Simulation summary

Compound; Space group; System; Functional; Remark; Result; experiment
cubic Mn3Co20B6; Fm-3m; -; r2SCAN, Reuss's bound at 300 K; -; r2SCAN-calculated K_Reuss at 300 K 194.7 GPa; -
monoclinic PbTi2O6; C2/m; -; Boltzmann equation in the hybrid HSE06; -; "HSE06 BTE fraction of phonon thermal conductivity arising from intermode tunneling at 300 K 9.97 %; κL,max/κL,min at 300 K (HSE06, BTE) 1.50; lowest principal lattice thermal conductivity (LTC) at 300 K from an HSE06 phonon BTE calculation 4.53 W m-1 K-1; HSE06 mean relative line width of the phonon modes at 300 K from the Peierls-Boltzmann equation 3.26 %; HSE06-BTE ⟨κl⟩ at 300 K 5.41 W m-1 K-1; isotropically averaged κph for 20 nm grains at 300 K at the HSE06 level 3.01 W m-1 K-1"; -
trigonal SrZn2As2; P-3m1; -; r2SCAN+rVV10; -; total magnetic moment per atom 0.00 μ_B/atom; -
orthorhombic Ca2Cu3Si5; Ibam; -; r2SCAN; -; formation energy -0.35 eV atom⁻¹; -
chalcopyrite lithium indium ditelluride; -; -; derived from AMSET without the carriers' screening of phonons (r2SCAN's bands fitted to HSE06's, with spin-orbit coupling), and from the phonons' Boltzmann equation (r2SCAN+rVV10); -; dimensionless figure of merit at 300 K, optimised over hole concentration, using the computed phonon thermal conductivity 0.0374; -
rock salt scandium monoselenide; Fm-3m; -; r2SCAN; -; "rigidity modulus 45 GPa; E-modulus 116 GPa"; -
CaBe2Ge2-type GdIr2Si2; -; (103) slab; r2SCAN+rVV10; -; E_surf 2.07 J m-2; -
rhombohedral As2TeS2; R-3m; -; r2SCAN+rVV10; -; "mass density 4.96 g/cm³; E_compound − E_competing phases 174 meV atom⁻¹; cohesion energy 2.90 eV atom⁻¹"; -
monoclinic AgMgInTe3; Cm; temperature: 300, mass of: Ag, mass: 63.5; Boltzmann equation in r2SCAN+rVV10, with Ag's mass set to 63.5; -; "relative coherence contribution to the lattice thermal conductivity at 300 K (BTE, r2SCAN, one element's mass changed) 2.73 %; four-phonon contribution to the total scattering rate of heat-carrying phonons at 300 K with one element's mass modified (BTE, r2SCAN) 32.4 %; κ-weighted median phonon MFP at 300 K with mass substitution on one element (Boltzmann transport, r2SCAN meta-GGA) 46.4 nm; a-axis lattice thermal conductivity κ_lat at 300 K with mass substitution on one element (r2SCAN, phonon BTE) 1.97 W m-1 K-1; b-direction κph at 300 K from the Peierls–Boltzmann equation at the r²SCAN level, with one element assigned a different atomic mass 2.44 W m-1 K-1; phonon thermal conductivity in the c direction at 300 K from the BTE with r2SCAN force constants and one element assigned a different mass 1.99 W m-1 K-1"; -
Ca3In2O6; Pbam; -; r2SCAN; -; volume 13.3 Å³/atom; -
triclinic Cu5V2O10; P-1; -; Boltzmann equation in r2SCAN+U; -; "relative contribution of phonon coherences to the lattice thermal conductivity at 300 K (BTE, r2SCAN+U) 22.00 %; average phonon linewidth-to-frequency ratio at 300 K from the Boltzmann transport equation with r2SCAN+U 4.50 %"; -
orthorhombic strontium scandate; Pnma; (101) slab; r2SCAN; -; E_surf 1.48 J m-2; -
HgCdSeS; R3m; -; r2SCAN, from the elastic constants; -; "longitudinal sound velocity vl (polycrystalline average) 3.41 km s⁻¹; polycrystalline shear wave velocity vs 1.54 km s⁻¹; Debye temperature θD calculated from elastic constants 169 K"; -
cubic perovskite lanthanum aluminum oxide; -; -; HSE06; -; calculated minimum direct band gap 5.02 eV; LaAlO3 (R-3c): band gap 5.6 eV (single crystal, optical measurement)
β-GaS; P63/mmc; -; strained cells' stresses (r2SCAN+rVV10); -; longitudinal modulus used as AMSET input 67 GPa; -
orthorhombic Y2FeSbO7; Imma; -; r2SCAN+U; -; "mass density 5.79 g/cm³; E_compound − E_competing phases -2 meV atom⁻¹"; Y2FeSbO7 (pyrochlore, Fd-3m): density 5.811 g/cm³ (powder, calculated from X-ray cell)
monoclinic La3Mg7Ir4; C2/m; -; r2SCAN; -; "mass density 7.46 g/cm³; E_compound − E_competing phases 35 meV atom⁻¹; cohesion energy 4.23 eV atom⁻¹; electronic DOS g(EF) 0.39 per eV per atom"; -
rhombohedral NiGeO3; R3c; -; r2SCAN+U; without scattering by spins; "BTE-calculated LTC along the a axis at 300 K using r2SCAN+U 16.81 W m-1 K-1; lattice thermal conductivity along the b axis at 300 K (BTE, r2SCAN+U) 16.81 W m-1 K-1; κL along c at 300 K (r2SCAN+U, phonon BTE) 19.73 W m-1 K-1; largest principal value of the r2SCAN+U BTE lattice thermal conductivity tensor at 300 K 19.73 W m-1 K-1; orientation-averaged κph at 300 K with all elements monoisotopic (Boltzmann transport, r2SCAN with a Hubbard U correction) 18.19 W m-1 K-1"; -
monoclinic SrCa(O2)2; C2; -; r2SCANh; -; formation energy -2.10 eV atom⁻¹; -
trigonal Hf2TaMn3; P-3m1; (10-11) slab, non-spin-polarized; PBEsol; -; E_surf 3.16 J m-2; -
trigonal Ir2Au; P-3m1; -; Eliashberg theory (on r2SCAN's linear response, with PBEsol's spin-orbit correction); -; "γ (r2SCAN, with SOC correction if any) 7.73 mJ/(mol K²); anisotropic Migdal–Eliashberg critical temperature Tc (r²SCAN, SOC-corrected where applicable) 0.3 K; EPC constant λ 0.38; superconducting Tc within the isotropic approximation to Eliashberg theory 0.0 K; λ × mean-squared phonon energy from r2SCAN (SOC correction included, if any) 94 meV²; ω_log (r2SCAN, with any SOC correction) 14.6 meV"; -
orthorhombic HgSiN2; Pna2_1; -; HSE06; -; calculated VBM–CBM gap 1.63 eV; -
orthorhombic K3Sr3Zn; Imm2; -; r2SCAN; -; "mass density 1.84 g/cm³; E_compound − E_competing phases 146 meV atom⁻¹; electronic DOS g(EF) 0.98 per eV per atom"; -
hexagonal CaRu6P4; P-6m2; -; r2SCAN; -; volume 13.9 Å³/atom; -